First-principles data

[GW (G0W0 from LDA)] ordered Hf0.5Zr0.5O2 (P-4m2, tetragonal), -0.8% biaxial strain in the (001) plane: computed bandgap = 6.12 eV
[MEAM (force field)] Fe4Co3Ni (Im-3m, cubic), +1% uniaxial strain along [111]: E_strained − E_unstrained = 1.267 meV per atom, uniaxial stress (tension positive) = 3.451 GPa
[WC] CdNi2O4 (Fd-3m, cubic), spins alternating (001) planes: total magnetic moment per atom = 0.15 μ_B/atom
[PBEsol+U] NiWO4 (P2/c), spins ferromagnetic: highest spin moment of any atom = 1.706 μB [lab value: NiWO4 (P2/c): ordered moment = 2.25 μB (for Ni, by neutron diffraction, on a single crystal)]
[PET-OMat-S (machine-learned potential)] TiTaN2 (P4/mmm, tetragonal), +3% biaxial strain in the (001) plane, other dimensions held: E_strained − E_unstrained = 39.60 meV per atom, average in-plane normal stress (+ tensile, − compressive) = 18.55 GPa
[GGA-PBEsol] Cu2CoSnS4 (Fmm2): maximum first-shell Cu–neighbour separation r_max = 2.264 Å
[MACE-MPA-0 (machine-learned potential)] La2FeAlO6 (R-3, rhombohedral), -0.5% biaxial strain in the (0001) plane: cell volume per atom = 11.8 Å³/atom
[GGA-PBEsol] TiCo2Al (P4/mmm), -4.5% uniaxial strain along [001]: mean lateral strain ε_lat = 1.452 %
[PET-OMat-S (machine-learned potential)] TaS2, freestanding sheet (remark: without LO-TO splitting): ω_max(Γ) = 365 cm^-1
[r²SCAN] SnSi5 (I-4m2, tetragonal) (remark: without LO-TO splitting): ω_max(Γ) = 483 cm^-1
[GGA-PBEsol] BaTaSbO6 (F-43m): static relative permittivity = 20.2
[GGA-PBE] CeTe3, freestanding sheet, -2% biaxial strain in its plane: highest spin moment of any atom = 0.643 μB
[SevenNet-0 (machine-learned potential)] AuGaSeTe (R3m, rhombohedral), -0.5% biaxial strain in the (0001) plane: E_strained − E_unstrained = 0.383 meV per atom, average in-plane normal stress (+ tensile, − compressive) = -0.431 GPa
[MACE-MPA-0 (machine-learned potential)] YNbO4 (Cmmm, orthorhombic) (remark: without LO-TO splitting): ω_max(Γ) = 742 cm^-1 [lab value: YNbO4 (M fergusonite (monoclinic), C2/c): highest zone-centre phonon = 832 cm⁻¹ (Raman-active modes only, Raman spectroscopy)]
[GFN1-xTB (tight binding)] SnSi5Ge6 (Cm, monoclinic): lowest zone-center optical phonon frequency (negative if imaginary) = 42.02 cm^-1
[optB88-vdW] LaSc (P4/mmm), +2% biaxial strain in the (001) plane: lowest zone-center optical phonon frequency (negative if imaginary) = 150.3 cm^-1
[MS2] Sr2CoTeO6 (I4/m, tetragonal): density of electronic states g(E) within roughly 0.2 eV on either side of the Fermi level = 0.459 states/eV per atom, DOS spin polarization near EF = -99.91 %, highest spin moment of any atom = 2.521 μB [lab value: Sr2CoTeO6 (P21/c): ordered moment = 2.15 μB (for Co, at 2.9 K, by neutron diffraction, on a powder)]
[r²SCAN] NiCuAl2 (P4mm, tetragonal), on the lattice of PtCuAl2: density of electronic states g(E) within roughly 0.2 eV on either side of the Fermi level = 0.425 states/eV per atom, avg. Fermi velocity vF = 6.738 10⁵ m/s
[GFN1-xTB (tight binding)] SiGe7 (Cm), at 1 GPa: density of electronic states g(E) within roughly 0.2 eV on either side of the Fermi level = 0.042 states/eV per atom
[PET-OMat-S (machine-learned potential)] HfSn2N4 (Pm, monoclinic): lowest zone-center optical phonon frequency (negative if imaginary) = 57.68 cm^-1
[PBE+D3(BJ)] PbF4 (I4/mmm, tetragonal), at 4 GPa: cell volume per atom = 13.7 Å³/atom [lab value: PbF4 (I4/mmm) at ambient pressure: volume = 14.48 Å³/atom (diffraction)]
[LDA] CaF2-type NiSi2: second-order elastic constant C44 = 79.01 GPa
[LDA] ordered YSc0.5In0.5N2 (R3m, rhombohedral) (remark: doubtful: it includes the strain energy of another functional's geometry): formation energy from the elements = -1.60 eV/atom
[GGA-PBEsol] ordered Zr0.5Ti0.5N (R-3m, rhombohedral), +1.6% biaxial strain in the (0001) plane: computed bandgap = 0.00 eV
[HSE06@PBE] BAs, sheet: EA = 3.94 eV
[LDA] MnNi2Cu (Cmmm), -0.5% uniaxial strain along [100]: lattice constant a = 4.953 Å, lattice parameter b = 6.935 Å, cell parameter along the c axis = 2.449 Å, volumetric mass density = 9.312 g/cm³, average nearest-neighbor distance ⟨dNN⟩ = 2.449 Å, shortest Mn–neighbor distance in the first coordination shell = 2.449 Å
[PBE+U] Eu2FeB4 (Ibam): lattice constant a = 8.124 Å, lattice parameter b = 11.37 Å, cell parameter along the c axis = 5.444 Å
[SevenNet-0 (machine-learned potential)] Ni2GeSi (P21/m), -1% biaxial strain in the (001) plane: E_strained − E_unstrained = 1.126 meV per atom, average in-plane normal stress (+ tensile, − compressive) = -1.393 GPa
[PET-OMat-S (machine-learned potential)] HfNb3N4 (C2/m, monoclinic): arithmetic mean of the Voigt and Reuss shear moduli = 159.4 GPa, E_Hill = 406.9 GPa, highest zone-center phonon frequency of the computed cell = 641.0 cm^-1, relative energy vs. Imm2 ordering = -1.600 meV per atom, νH = 0.276, polycrystalline longitudinal sound velocity = 7.330 km/s
[LDA] ordered SnS0.25Te1.75 (P3m1, trigonal): density of electronic states g(E) within roughly 0.4 eV on either side of the Fermi level = 0.584 states/eV per atom
[LDA] ordered Si0.5Sn0.5 (Pm-3m, cubic): formation energy from the elements = 0.39 eV/atom
[GGA-PBEsol] ScIn3O6 (P-3m1, trigonal): computed bandgap = 1.04 eV